Calculated properties

* BeCd2HgS4 (Pmm2): MACE-MPA-0+D3(BJ) (machine-learned potential) volume 21.9 Å³ per atom
* NbNO (I41md), -1% uniaxial strain parallel to [110]: WC calculated band gap 0.98 eV [experiment: NbNO (P21/c): band gap = 2.1 eV (film)]
* BST50 (BaSrTi2O6) (Cm), -2% (001) biaxial strain: HSE06 hybrid DFT calculated band gap 3.42 eV [experiment: BaSrTi2O6 (alloy, Pm-3m): band gap = 3.46 eV (film, optical absorption edge)]
* ThAl (Cmcm), +3.6% uniaxial strain along [100]: r2SCAN meta-GGA minimum optical phonon frequency ω_min at the Γ point (imaginary modes negative) 79.70 cm^-1
* spinel manganese thiochromite (Fd-3m): MACE-MPA-0 (machine-learned potential) (remark: not the ground state) volume 19.3 Å³ per atom [experiment: volume = 18.45 Å³/atom (diffraction)]
* Li5PS4Cl2 (Amm2), -1.5% uniaxial strain along [010]: TPSS CBM effective mass 1.22 mₑ
* ordered Ge0.5Si2.5N4 (Pm), +0.8% (010) biaxial strain: HSE06@PBE calculated lowest direct band-gap energy E_dir 5.808 eV
* platinum diselenide (PtSe2), two-dimensional crystal: HSE06 hybrid DFT CBM depth below vacuum 4.18 eV
* GeZn2PSb (P4mm): DFT-LDA density of electronic states g(E) within roughly 0.2 eV on either side of the Fermi level 0.316 states/eV per atom
* silver aluminum telluride (AgAlTe2) (P-3m1), +3% (0001) biaxial strain: PET-OMat-S (machine-learned potential) volume 26.2 Å³ per atom [experiment: unstrained AgAlTe2 (I-42d): volume = 29.31 Å³/atom (diffraction)]
* Hf5CN4 (R-3m), -1.6% (0001) biaxial strain: DFT-LDA density of electronic states g(E) within roughly 0.2 eV on either side of the Fermi level 0.277 states/eV per atom
* H2InFeO4 (Pm): DFT (PBE) (remark: not the ground state) average Fe-site bond length (6 nearest neighbors) 2.097 Å